Computed values

- sillenite bismuth silicon oxide: SCAN lattice parameter along the a axis 10.120 Å; vs measured: a = 10.1 Å (cubic, single crystal)
- double perovskite tricalcium tungstate: HSE06+D3 mean atomic volume 12.5 Å³/atom; vs measured: volume 12.91 Å³/atom (diffraction)
- alpha-calcium tetraborate: MS2 mean atomic volume 9.9 Å³/atom
- AlB2-type hafnium diboride: HSEsol formation energy per atom -1.13 eV per atom; vs measured: formation enthalpy -336.1 kJ/mol
- YAP (yttrium orthoaluminate): revPBE mean atomic volume 10.6 Å³/atom; vs measured: YAlO3 (P63/mmc): volume 12.34 Å³/atom (diffraction)
- L12 ZrRh3: SCAN rigidity modulus μ of the isotropic aggregate 128 GPa, polycrystalline Young's modulus E 326 GPa, aggregate Poisson's ratio 0.272, stiffness matrix element C11 362 GPa, stiffness matrix element C12 177 GPa, stiffness matrix element C13 177 GPa
- Cs5P5Se12 (P-4): HSE06+D3 mean atomic volume 31.3 Å³/atom; vs measured: volume 33.46 Å³/atom (292 K, diffraction)
- Ba2YInTe5 (Cmc21): HSEsol mean atomic volume 35.3 Å³/atom; vs measured: volume 35.49 Å³/atom (153 K, diffraction)